First-principles data

compound & symmetry & system & method & remark & result & experiment \\
\hline
ordered Ge$_{0.125}$Si$_{0.875}$ & P3m1 & biaxially strained by -0.5% in the (10-10) plane & OFR2 & - & E$_{strain}$ 0.794 meV per atom; ⟨σ$_{∥}$⟩ (tension positive) -1.091 GPa & - \\
WZ indium phosphide & - & biaxially strained by -4.5% in the (10-10) plane & GW (G0W0@r2SCAN) & - & calculated direct band gap 1.356 eV & InP (P63mc): band gap = 1.42 eV (nanostructure, 300 K, photoluminescence) \\
barium zincate & P3$_{1}$21 & uniaxial strain ε = -3.6% along [0001] & r²SCAN & without LO-TO splitting & ω$_{max}$(Γ) 630 cm-1 & - \\
GePd$_{3}$Sr$_{2}$ & R-3m & - & optB88-vdW & - & heat of formation -0.8 eV atom⁻¹ & - \\
Bi$_{3}$I$_{4}$SbTe$_{4}$ & P3m1 & - & rVV10 & - & mean atomic volume 39 Å^3/atom & - \\
MgLiCuSnS4 & I-4 & +3% biaxial strain in the (001) plane, other dimensions held & HSE06 & - & calculated band gap 2.1 eV & - \\
Hf$_{2}$NZn & R-3m & biaxially strained by +2.4% in the (0001) plane & HSE06 & - & frequency of the lowest Γ-point optical mode (negative values denote imaginary frequencies) 113.0 cm-1 & - \\
Hf2VMoGa2 & P-4m2 & - & LDA & - & electronic DOS in a window of about ±0.2 eV centered on the Fermi energy 0.573 states/eV per atom & - \\
potassium hexahydridosilicate & P-3m1 & - & LDA & - & frequency of the lowest Γ-point optical mode (negative values denote imaginary frequencies) 125.9 cm-1; average ε$_{∞}$ 3.668; polarization-averaged long-wavelength refractive index 1.915; double refraction (n$_{e}$ − n$_{o}$) -0.063 & - \\
AsGa$_{5}$N$_{4}$ & Imm2 & - & r²SCAN & without LO-TO splitting & ω$_{max}$(Γ) 653 cm-1 & - \\
AlAs$_{2}$In$_{6}$P$_{5}$ & R3m & - & PBEsol & - & frequency of the lowest Γ-point optical mode (negative values denote imaginary frequencies) 28.76 cm-1; direction-averaged lattice contribution to the thermal conductivity at room temperature 23.28 W m⁻¹ K⁻¹; 300 K lattice thermal conductivity (LTC) transverse to the c axis 26.16 W m⁻¹ K⁻¹; c-axis κ$_{lat}$ at room temperature 17.52 W m⁻¹ K⁻¹; Tr(κ$_{L}$)/3 at room temperature with zero isotopic mass variance 23.36 W m⁻¹ K⁻¹ & - \\
Ir2CuAgAl4 & C222 & - & HSE06 & - & frequency of the lowest Γ-point optical mode (negative values denote imaginary frequencies) 94.53 cm-1 & - \\